DFT results

compound & symmetry & case & functional & remark & m$_e$* [m_e] & experimental value \\
\hline
MgZn2Se3 & P3m1 & - & DFT-PBEsol & - & 0.11 & - \\
trigonal Al$_3$As$_2$Sb & P3m1, no. 156 & - & DFT-PBE & - & 0.09 & - \\
orthorhombic ordered Ba$_{1.5}$Sr$_{0.5}$ZrO$_4$ & Amm2, no. 38 & ε_[001] = -1.5%, uniaxial & DFT (r2SCAN) & doubtful & 0.55 & - \\
trigonal ordered Ge$_{0.25}$Si$_{0.75}$O$_2$ & P3, no. 143 & ε_[0001] = +1.6%, uniaxial & DFT (LDA) & - & 1.27 & - \\
monoclinic PbGeSi$_2$O$_8$ & C2/m, no. 12 & - & DFT-PBEsol & - & 0.26 & - \\
trigonal Al$_5$BN$_6$ & P3m1, no. 156 & P = 2.5 GPa & r²SCAN+rVV10 & - & 0.37 & - \\
trigonal AlLuO$_3$ & P3m1, no. 156 & - & PBE+D3(BJ) & - & 0.37 & - \\
PbMnCl2I2 & - & sheet, +1.2% biaxial strain in its plane & DFT-PBEsol & doubtful & 2.18 & - \\
ordered WSe$_{1.5}$S$_{0.5}$ & - & atomically thin sheet & PW91 & - & 0.36 & - \\
AlB7N8 & Cm & at 2 GPa & GLLB-SC & - & 1.69 & - \\
cubic NaLaHfTiO$_6$ & F-43m, no. 216 & - & DFT (r2SCAN) & doubtful & 0.67 & - \\
monoclinic TaVO$_5$ & P2$_1$/m, no. 11 & (001)-plane biaxial strain: +2.4%, cell clamped out of plane & DFT-PBEsol & - & 2.53 & - \\
orthorhombic NaGe$_3$P$_3$ & Pmc2$_1$, no. 26 & - & DFT (LDA) & - & 0.37 & - \\
ZnO & F-43m & - & LDA (VWN) & - & 0.12 & ZnO (P63mc): electron mass 0.3 m_e \\
ScInGaN3 & C2/m & - & DFT-PBE & - & 0.21 & - \\
orthorhombic MgSiAs$_2$ & Pna2$_1$, no. 33 & - & DFT-PBEsol & - & 0.37 & - \\
tetragonal LuTaO$_4$ & P-4m2, no. 115 & - & DFT (r2SCAN) & doubtful & 0.73 & - \\
monoclinic SiO$_2$ & C2, no. 5 & - & DFT (r2SCAN) & - & 0.54 & SiO2 (amorphous): electron mass 0.5 m_e (film, tunnelling effective mass, thermally grown thin oxide, Fowler-Nordheim tunnelling) \\
rhombohedral Ga$_5$AlN$_6$ & R3, no. 146 & ε_[0001] = -1.6%, uniaxial & DFT-PBE & - & 0.19 & - \\
wurtzite CdS & - & - & DFT-PBE & - & 0.12 & electron mass 0.21 m_e (wurtzite, 300 K) \\
TeCrO6 & Pm & - & LDA+U & - & 0.99 & - \\
Sc5In2N7 & R-3m & +2.25% biaxial strain in the (0001) plane & DFT-PBE & - & 0.53 & - \\
orthorhombic Ge$_3$SnZr$_2$O$_9$ & Cmmm, no. 65 & P = 12 GPa & DFT (r2SCAN) & - & 0.40 & - \\
Sc2AlN3 & P-3m1 & -1.2% uniaxial strain along [0001] & DFT-PBEsol & doubtful: the gap is so narrow that the bands may be inverted & 0.30 & - \\
rhombohedral Li$_8$HfO$_6$ & R-3, no. 148 & - & DFT-PBEsol & - & 0.60 & - \\
trigonal VI$_2$ & P-3m1, no. 164 & - & LDA+U & doubtful & 1.25 & - \\
monoclinic PbZnSe$_2$ & Cm, no. 8 & - & mBJ & - & 0.21 & - \\
cubic NaScHfTiO$_6$ & F-43m, no. 216 & - & DFT-PBEsol & - & 0.68 & - \\
GeSi5N8 & I-4 & -2% biaxial strain in the (110) plane & GLLB-SC & - & 0.79 & - \\
tetragonal Cs$_2$PbCdCl$_6$ & P4/mmm, no. 123 & (001) in-plane biaxial strain of -0.5% & DFT-PBEsol & - & 0.38 & - \\
rhombohedral ScGaO$_3$ & R-3, no. 148 & - & DFT-PBE & - & 1.39 & - \\
Cu2InGaO4 & P-3m1 & - & DFT (LDA) & - & 0.46 & - \\